DFT results

Task: estimate the r2SCAN+D3(BJ) result for the P_Se defect (site 5 of 5) in ordered GaTe₀.₃₇₅Se₀.₆₂₅ [P3m1] (6.67% P substitution).
Answer: lattice parameter a 3.885 Å, lattice constant c 32.24 Å, mean dopant–neighbour distance over the 3 closest atoms 2.344 Å and lattice volume change on a per-atom basis -1.222 %

Q: What does r2SCAN+rVV10 give for the As_Si defect (site 1 of 3) in Ru₆Si₅Zn [C2/m] (substituted fraction x = 1/10)?
A: The energy of substitution is 1.50 eV.

Task: estimate the r²SCAN result for the (10-10) surface of Ru2Ir [P-3m1] (4.7 Å film).
Answer: electron work function 5.16 eV

Q: What does r²SCAN give for the Mn_Be defect in B3 beryllium sulfide (substituted fraction x = 1/27)?
A: The lattice parameter a is 4.897 Å, the mean dopant–neighbour distance over the 4 closest atoms is 2.313 Å and the lattice volume change on a per-atom basis is 1.754 %.

Task: estimate the r²SCAN result for CaCu₂SiTe₄ [Fmm2].
Answer: me* 0.57 m_0

Task: estimate the PBEsol result for AsGaInN [Cm].
Answer: density of states N(E) averaged over approximately EF ± 0.4 eV 0.149 states/eV per atom

Task: estimate the r2SCAN+SOC result for the S_Te defect in TeV₂ [P4/nmm] (substituted fraction x = 1/8) (remark: doubtful: it includes the strain energy of another functional's geometry).
Answer: energy of substitution -1.65 eV

Q: What does PBEsol give for the Al_Ga defect (site 2 of 3) in CuGa₈Mg₂ [Cmmm] (substituted fraction x = 1/24)?
A: The density of states N(E) averaged over approximately EF ± 0.4 eV is 0.354 states/eV per atom.

Task: estimate the r²SCAN result for a (100)-oriented AlCuGa₂Sr surface [I4̄m2] (8.4 Å thick layer).
Answer: mean nearest-neighbour (NN) spacing 2.646 Å, film thickness t from the outermost nuclear positions 6.598 Å and minimum interatomic distance 2.425 Å

Q: What does r2SCAN+rVV10 give for the neutral V_Mo defect (next to 5 S and 1 Te) in a sheet of ordered MoS₁.₂₅Se₀.₅Te₀.₂₅ (cell size N_atoms = 36) (remark: doubtful)?
A: The electron work function is 5.13 eV.

Q: What does HSE06+BSE give for FNbO₇SbTa [Amm2]?
A: The index of refraction n at a wavelength of 589 nm accounting for electron-hole attraction is 2.280.

Q: What does mBEEF give for a (101)-oriented Mg₂PdSn₂ surface [I4₁/amd] (9.1 Å thick layer) (remark: doubtful: it includes the strain energy of another functional's geometry)?
A: The surface formation energy is 0.69 J m-2.

Task: estimate the HSE06 result for Ga₆La₂Y [R3̄m].
Answer: calculated band gap 0.00 eV

Q: What does PBEsol give for a (001)-oriented BaRuY₃ surface [Pmma] (19.9 Å thick layer)?
A: The density of states N(E) averaged over approximately EF ± 0.2 eV is 1.047 states/eV per atom.

Task: estimate the MACE-MPA-0 (machine-learned potential) result for the Al_Ge defect in Bi₂Ge₂MgPt₇ [Fmmm] (substituted fraction x = 1/4).
Answer: energy of substitution -0.30 eV

Q: What does HSE06 give for the (100) surface of SrZn2InGa [Imm2] (8.7 Å film) (remark: doubtful: it includes the strain energy of another functional's geometry)?
A: The surface formation energy is 0.84 J m-2.

Task: estimate the LDA result for ordered Hg₀.₄Zn₀.₆S [Imm2].
Answer: me* 0.07 m_0

Q: What does HSE06 give for the (110) surface of Hg2SeTe [Pmn21] (12.0 Å film)?
A: The VBM depth below vacuum is 5.86 eV.

Q: What does PBEsol+DMFT give for a (110)-oriented Al₂B₂Fe₃ surface [Cmmm] (8.5 Å thick layer)?
A: The calculated band gap is 0.00 eV.

Q: What does PBEsol give for Ta2NbIn2Se6 [R32]?
A: The elastic tensor component C33 is 88.03 GPa, the elastic tensor component C44 is 22.79 GPa, the polycrystalline Poisson's ratio ν (Hill average) is 0.242, the polycrystalline longitudinal sound velocity is 3.639 km s⁻¹, the polycrystalline transverse sound velocity is 2.122 km s⁻¹ and the elastic-constant Debye temperature TD is 246.8 K.

Task: estimate the SOGGA result for Ru₃Ti₅ [P4/mmm].
Answer: density of states N(E) averaged over approximately EF ± 0.2 eV 0.742 states/eV per atom

Q: What does TM give for Cs₂I₆Po [Fm3̄m]?
A: The V/N is 45.0 Å³ per atom.
As measured, it has a volume of 45.52 Å³/atom (diffraction).

Task: estimate the r2SCAN+SOC result for the neutral V_Cs defect in Cs₂F₅Zn [P4/mmm] (32-atom supercell, elemental reference states).
Answer: formation energy E_f 6.97 eV

Q: What does PBEsol+D3(BJ) give for a (010) film of Ga3PAs2 (about 10 Å thick ({10-10} on the underlying hexagonal axes))?
A: The CBM depth below vacuum is 3.85 eV.